Calculated properties

As measured, Ba5In4Te4S7 (Imm2) has a band gap of 2.13 eV (optical absorption edge). GGA-PBE predicts that orthorhombic Ba₅In₄Te₄S₇ (Imm2) has a calculated smallest direct gap of 1.23 eV.
HSE gives rhombohedral LaAlGeI₂ (R3m) a calculated band gap of 1.66 eV.
As measured, PdCl2 (Pnnm) has a volume of 23.33 Å³/atom (diffraction). HSE06+D3 gives monoclinic PdCl₂ (C2/m) a V/N of 23.2 Å³ per atom.
r²SCAN+rVV10 gives Fe5Nb2O12 (R3) a calculated smallest direct gap of 0.67 eV.
r²SCAN predicts that tetragonal Na₂AgPO₄ (I4̄) has a V/N of 13.7 Å³ per atom.
HSE gives orthorhombic Na₂NiO₂ (Cmc2₁) a calculated smallest direct gap of 4.05 eV.
GGA-PBE gives trigonal Cs₂LiAlF₆ (P3̄m1) a magnetic moment per atom of 0.00 μB/atom.
GGA-PBE gives TiFeH6 (F-43m) a magnetic moment per atom of 0.00 μB/atom.
HSE gives rhombohedral TlPt₂O₃ (R3̄m) a calculated band gap of 1.94 eV.
r²SCAN+rVV10 gives orthorhombic Pa₃O₅Cl₅ (Amm2) an E_form of -3.02 eV atom⁻¹.
r²SCAN+U gives tetragonal Sr₇Mn₂O₁₁ (I4/mmm) a maximum local magnetic moment of 2.51 μB, a magnetization of 0.00 T and an energy gain of the FM state over the most stable alternative spin configuration of -76 meV per magnetic atom.
GGA-PBE gives hexagonal YSc₃ (P6₃/mmc) an E_form of 0.02 eV atom⁻¹.